## Ho2GeBr2 in R-3m, #166
HSE06+D3 results
remark: 4f levels left out
calculated electronic band gap: 0.43 eV

## K2AgRhCl6 in P-3m1, #164
HSE06 results
calculated electronic band gap: 2.83 eV

## LuInO3 in Ibca, #73
r2SCAN results
calculated electronic band gap: 2.51 eV

## zinc-blende GaAs in F-43m
HSE06 results
calculated electronic band gap: 1.28 eV
expt.: band gap 1.43 eV (bulk)

## CdBeS2 in Pna21
HSE06 results
calculated electronic band gap: 3.63 eV

## Mg4TeSe2S in R-3m, #166
TASK results
calculated electronic band gap: 2.26 eV

## La2GaN3 in C2/c, #15
HSE06 results
calculated electronic band gap: 2.64 eV

## K3Ta(O2)4 in I-42m, #121
HSE06 results
calculated electronic band gap: 5.41 eV

## Mg6GaGe2 in Immm
r2SCAN results
calculated electronic band gap: 0.00 eV

## Ga3AlP4 in I-42m
an optimally tuned hybrid with spin-orbit coupling results
calculated electronic band gap: 2.39 eV

## La6IrO12 in R-3, #148
HSE06 results
calculated electronic band gap: 2.27 eV

## monoclinic LaTaO4 in P21/c
r2SCANh results
calculated electronic band gap: 4.87 eV

## NOF in P21/m
HSE06 results
calculated electronic band gap: 4.75 eV

## Sm2O2(CN2) in P-3m1, #164
r2SCAN results
remark: 4f levels left out
calculated electronic band gap: 4.21 eV

## In6S7 in P21/m
HSE06 results
calculated electronic band gap: 0.81 eV
expt.: band gap 0.75 eV (intrinsic dark conductivity)

## Mn2FeTaO6 in R3
HSE06 results
calculated electronic band gap: 2.58 eV